First-principles data

HSE06 gives a (101) film of CoIn2 (about 8 Å thick, with Ni for the outermost Co) (remark: doubtful: the cells may be in different spin or electronic states, so their differences needn't come from the stated change) a work function of 4.41 eV.

MACE-MPA-0 (machine-learned potential) predicts that a Ge atom occupying an Ir lattice site in tetragonal IrV (1 in 16) has a substitution energy of 0.72 eV.

PET-OMat-S (machine-learned potential) gives a neutral vacancy on the Mg sublattice in AlGa6Mg (P4/mmm) (32-atom cell, from the pure elements) a defect formation enthalpy ΔH_f of 0.57 eV.

HISS predicts that the (11-20) facet of manganese selenide (MnSe) (P63/mmc) (3.8 Å film) (remark: not the ground state) has a max. atomic spin moment m_s of 4.396 μ_B.

HSE06 gives AgRb2PS4 (P-1) a calculated bandgap energy of 3.42 eV. Measurements on AgRb2PS4 (P-1) find a band gap of 2.6 eV (298 K, diffuse reflectance).

HSEsol gives Co2LaAsN (Cmcm) a calculated bandgap energy of 0.00 eV. When Co2LaAsN (Cmcm) is measured, the band gap is 0 eV (metallic, no gap).

PET-MAD-S 1.6 (machine-learned potential) predicts that Sc3SiSe (P21/m) (remark: without LO-TO splitting) has a highest phonon wavenumber at q = 0 (without LO–TO splitting) of 308 1/cm.

HSE06 predicts that a P atom occupying a S lattice site in ZnY6Te3S2 (C2/m) (1 in 6) has a D(E) averaged from about 0.4 eV below to about 0.4 eV above E_F of 0.318 states/eV per atom.

PBEsol gives Mo13Nb3 (Amm2) a D(E) averaged from about 0.4 eV below to about 0.4 eV above E_F of 0.559 states/eV per atom.

HSEsol predicts that Al3NiPt4Y2 (P-4m2) has a D(E) averaged from about 0.4 eV below to about 0.4 eV above E_F of 0.410 states/eV per atom.

PBEsol+DMFT predicts that the (001) surface of Ni4AgS8 (F-43m) (9.6 Å film) has a calculated bandgap energy of 0.00 eV.

HSE06 predicts that a Ru atom occupying a Fe lattice site (site 1 of 5) in CoFe9Mn2 (P-6m2) (3.7% Ru) (remark: not the ground state; doubtful: the cells may be in different spin or electronic states, so their differences needn't come from the stated change) has a net spin magnetisation per cell of 111.3 μ_B and a max. atomic spin moment m_s of 4.047 μ_B.

PBEsol gives In2Mg2Co (P4/mmm) a D(E) averaged from about 0.4 eV below to about 0.4 eV above E_F of 0.491 states/eV per atom and a highest zone-center phonon frequency of the computed cell of 392.3 1/cm.

r²SCAN gives a neutral S-on-Se antisite in Cu2Ba2SSe2 (C2/m) (28-atom cell, from the pure elements) a defect formation enthalpy ΔH_f of -0.06 eV.

PBEsol gives the (100) surface of Sr5Se4Te (I4/m) (5.0 Å film) a surface formation energy of 0.53 J/m².

r2SCAN+rVV10 predicts that a neutral O vacancy (site 3 of 4) in HFeO2 (P1) (32-atom cell) has an average outward breathing displacement of the defect's nearest neighbours of -1.146 Å and a maximum host-atom displacement of 1.165 Å.

HSE06 predicts that a P atom occupying a Se lattice site in ordered CdSe0.4Te0.6 (Cm) (1 in 6) has a calculated E_LUMO − E_HOMO of 0.000 eV.

r2SCAN+SOC predicts that a neutral vacancy on the Cu sublattice in Cu2Pd5Sb (C2/m) (32-atom cell) has a D(E) averaged from about 0.4 eV below to about 0.4 eV above E_F of 0.396 states/eV per atom.

MACE-MPA-0 (machine-learned potential) predicts that Al2CuAgTe4 (I-42m) has a G_VRH of 17.05 GPa, a Young's modulus E in the Hill approximation of 45.21 GPa, a second-order elastic constant C11 of 55.69 GPa, a second-order elastic constant C12 of 37.43 GPa, a second-order elastic constant C13 of 35.41 GPa and a second-order elastic constant C33 of 62.43 GPa.

PBEsol predicts that CoFeMn2C4 (C2) has a unit cell dimension a of 5.980 Å, a unit cell dimension b of 8.463 Å, a c-axis length of 4.232 Å, a density of 5.976 g/cm³, a ⟨d_NN⟩ of 1.825 Å and a mean interatomic distance between iron and its 4 nearest neighbouring atoms of 1.818 Å.

v2-sregTM predicts that Ta4NbC5 (I4/m) has a D(E) averaged from about 0.2 eV below to about 0.2 eV above E_F of 0.322 states/eV per atom.

LDA gives a C atom occupying a N lattice site (site 2 of 4) in Al5Ga2N7 (Imm2) (2.86% C) a net spin magnetisation per cell of 0.999 μ_B and a max. atomic spin moment m_s of 0.275 μ_B.

HSE06 predicts that a neutral Ru-on-Ti antisite in RuTiBa2O6 (P4/mmm) (40-atom cell) has a D(E) averaged from about 0.4 eV below to about 0.4 eV above E_F of 0.054 states/eV per atom, a near-E_F spin polarization of -98.22 %, a net spin magnetisation per cell of 10 μ_B and a max. atomic spin moment m_s of 1.348 μ_B.

PBEsol+DMFT gives In substituting for Zn in Ni6Zn2N (P4/mmm) (1 in 8) a largest paramagnetic-state d-shell local moment at long times of 0.229 μ_B and a largest equal-time local magnetic moment of any d shell of 1.026 μ_B.

HISS predicts that CsRb3Gd4Se8 (R-3m) has a cell volume per atom of 31.8 Å^3/atom.

vdW-DF3-opt1 gives an As atom occupying a P lattice site in CaSr2P2O8 (R-3m) (1 in 8) a substitution energy of 4.66 eV.

PBEsol gives Ni4RhNb (F-43m) a D(E) averaged from about 0.4 eV below to about 0.4 eV above E_F of 1.185 states/eV per atom.

HSE06 gives Na substituting for Cd in AgCdInSe3 (Cm) (1 in 6) a calculated max. energy gap near E_F of 0.799 eV and a calculated E_LUMO − E_HOMO of 0.000 eV.

r2SCAN+D3(BJ) predicts that a Sb atom occupying a Si lattice site in ordered ZrGe1.5Si0.5N4 (R3m) (1 in 4) (remark: doubtful: it includes the strain energy of another functional's geometry) has a substitution energy of 3.63 eV.

r2SCAN+rVV10 gives a Cl atom occupying a S lattice site in ordered Cs2S0.5Se0.5 (R-3m) (1 in 4) (remark: doubtful) a net spin magnetisation per cell of 0.000 μ_B and a max. atomic spin moment m_s of 0.000 μ_B.

GW (G₀W₀@r2SCAN) predicts that a Bi atom occupying an Y lattice site in monoclinic yttrium niobate (1 in 4) has a calculated max. energy gap near E_F of 4.612 eV and a calculated E_LUMO − E_HOMO of 4.612 eV. Experimentally, undoped YNbO4 (monoclinic fergusonite, C2/c) has a band gap of 4.56 eV (powder, 300 K, diffuse reflectance).

r²SCAN predicts that a neutral Pt vacancy (site 1 of 5) in Pt5Cu3 (P1) (24-atom cell) has a D(E) averaged from about 0.4 eV below to about 0.4 eV above E_F of 0.864 states/eV per atom.